Computed values

Calculations on NiPtIr2 [No. 119] (-0.75% (001) biaxial strain) with TPSS yield a mean density of states in a window of roughly ±0.2 eV centred on EF of 1.156 states/eV per atom and an average band velocity magnitude at EF of 3.431 10⁵ m/s.

With SCAN, we obtain for CaKSb [No. 194] (keeping the KSrSb lattice) a calculated smallest valence-to-conduction band gap at the same k-point of 0.807 eV.

With r²SCAN+D4+SOC, we obtain for Cu2AlGaCl8 [C2] (remark: doubtful: it relaxed to a cell whose proportions differ from the given one's by over 8%) a cell volume per atom of 23.9 A^3/atom.

Calculations on yttrium niobate [No. 13] with MACE-MPA-0+D3(BJ) (machine-learned potential) yield a cell volume per atom of 12.5 A^3/atom. In experiments on YNbO4 (C2/c), the volume is 12.36 Å³/atom (diffraction).

Calculations on Rh2MgCaO2 [No. 69] with MS-PBEl yield a mean density of states in a window of roughly ±0.4 eV centred on EF of 0.559 states/eV per atom.

Calculations on copper aluminum diselenide [No. 84] with LDA yield an E_f of -0.45 eV/atom.

With PBEsol, we obtain for Rh3CuSc2Si4 [No. 21] a cell volume per atom of 15.0 A^3/atom.

With PET-OMAD-S (machine-learned potential), we obtain for Mo3AlCN [P-3m1] (remark: doubtful: it relaxed to a cell whose proportions differ from the given one's by over 8%; without LO-TO splitting) an ω_max(Γ) of 698 cm-1.

Calculations on VW2 [I4/mmm] (+1.5% shear strain between [001] and [110]) with r2SCAN yield a mean density of states in a window of roughly ±0.2 eV centred on EF of 0.444 states/eV per atom, an average band velocity magnitude at EF of 6.816 10⁵ m/s, a strain energy per atom of 0.825 meV atom⁻¹ and a σ_shear of 1.312 GPa.

With MACE-MPA-0 (machine-learned potential), we obtain for HgZnCuBO4 [No. 82] an E_f of -1.28 eV/atom.

With r2SCAN, we obtain for Ir3Cr [No. 221] (+1.5% (110) biaxial strain) a density ρ of 18.50 g/cm³, an average nearest-neighbour interatomic distance of 2.674 angstrom, a shortest Cr–X distance (X in the first shell) of 2.674 angstrom, a maximum distance from Cr to its first-shell neighbors of 2.732 angstrom and a perpendicular strain ε⊥ along the (110) normal of -0.658 %.

With GAM, we obtain for dimolybdenum carbide [No. 166] a lowest optical phonon frequency at Γ (imaginary shown as negative) of 171.7 cm-1.